Calculations on the (110) facet of Pt₂Pd₄GeSi₂ [Amm2] (t_film = 5.2 Å) with DFT-r2SCAN yield an E_vac − EF of 4.71 eV.

Calculations on the (100) facet of ordered Sn₀.₂₅Si₀.₇₅ [Pmma] (8.0-Å-thick slab passivated with hydrogen) with DFT (LDA) yield an ionization potential of 4.50 eV.

With DFT (LDA), we obtain for the (0001) facet of hcp silver (t_film = 9.6 Å) (remark: doubtful: it includes the strain energy of another functional's geometry) a specific surface energy of 1.13 J m⁻². When Ag (Fm-3m) is measured, the mean surface energy is 1.13 J/m².

With PBE+D3(BJ), we obtain for the (100) facet of Li₂GeO₃ (lithium metagermanate) [Cmc2₁] (t_film = 9.7 Å) (remark: doubtful: it includes the strain energy of another functional's geometry) a specific surface energy of 0.95 J m⁻².

With PET-OMAD-S (machine-learned potential), we obtain for the (010) surface of LiBC5 [Amm2] (3.8 Å film) a specific surface energy of 3.71 J m⁻².

With DFT-r2SCAN, we obtain for the (001) surface of BaGeO3 [P212121] (6.4 Å film) an EA of 1.22 eV.

With DFT-PBE, we obtain for the (110) facet of TaTiRu₂ [P4/mmm] (t_film = 8.8 Å) a specific surface energy of 2.23 J m⁻².

With DFT-PBE, we obtain for ordered Zr₀.₅Ti₀.₅O₂ [C2/m] a minimum interatomic distance of 1.877 Å.

With HSE06@PBE, we obtain for a sheet of Ge2SSe [P21/m] (4 layers) an EA of 3.43 eV.

With DFT-PBE, we obtain for neutral molybdenum on the selenium site (next to 3 Mo) in TiMoS₃Se [P3m1] (calculated in a cell of 36 atoms) a density of states within about 0.4 eV of the Fermi energy of 0.465 states/eV per atom.

With DFT-PBE, we obtain for the (110) facet of Fe₂PtPd [Pmmm] (t_film = 4.4 Å) an E_vac − EF of 4.85 eV.

With DFT-r2SCAN, we obtain for neutral hydrogen in an interstitial position in Ca₂Ti₂MnO₈ [C2/m] (26-atom simulation cell, with respect to the elemental phases) (remark: doubtful: it includes the strain energy of another functional's geometry) a defect formation enthalpy ΔHf of 0.95 eV.

Calculations on FePt₄Co₃ [P4̄m2] with WC yield a total magnetic moment per atom of 1.16 μB per atom.

With DFT-PBEsol, we obtain for a (001) film of CrB (about 7 Å thick, with Fe for the outermost Cr) an E_vac − EF of 4.72 eV.

Calculations on the (10-10) surface of wurtzite CdS [P63mc] (7.2 Å film) with DFT-PBEsol yield an average distance from each atom to its closest neighbor of 2.445 Å, a film thickness t from the outermost nuclear positions of 5.258 Å and a minimum interatomic distance of 2.408 Å.

With DFT-PBE, we obtain for ordered Ge₀.₇₅Sn₀.₂₅ [Pmn2₁] a density of states within about 0.4 eV of the Fermi energy of 0.082 states/eV per atom.

Calculations on a 2D slab of CrSiTe₃ (chromium silicon telluride) [R3̄] (2 ML) with DFT (LDA) yield an ionization potential of 5.16 eV.

With DFT-PBE, we obtain for TaTi₃ [Fm3̄m] a mean atomic volume of 17.4 Å³ per atom.

With DFT-PBEsol, we obtain for the (100) facet of CaLi₂ [I4/mmm] (t_film = 5.7 Å) a density of states within about 0.2 eV of the Fermi energy of 0.993 states/eV per atom.

Calculations on WCrO₆ [Amm2] with WC (remark: doubtful) yield a calculated band-gap energy of 1.15 eV.

With PBE+D3(BJ), we obtain for a 2D slab of ordered SnSe₁.₂₅S₀.₇₅ [Cm] (1 monolayer) (remark: doubtful) an EA of 5.26 eV.

With LAK, we obtain for the (110) facet of B1 strontium telluride (t_film = 11.9 Å) an EA of 2.47 eV. In experiments on SrTe (Fm-3m), the electron affinity is 2.4 eV (temperature dependence of conductivity and thermionic emission).

With DFT (LDA), we obtain for a 2D slab of TiSn₂S₄Se₂ [Cm] (1 monolayer) an enthalpy of formation of -0.65 eV per atom.

Calculations on the (100) surface of epsilon-Ag3Sn [Pmmn] (4.8 Å film) with DFT-PBE yield a density of states within about 0.2 eV of the Fermi energy of 0.463 states/eV per atom.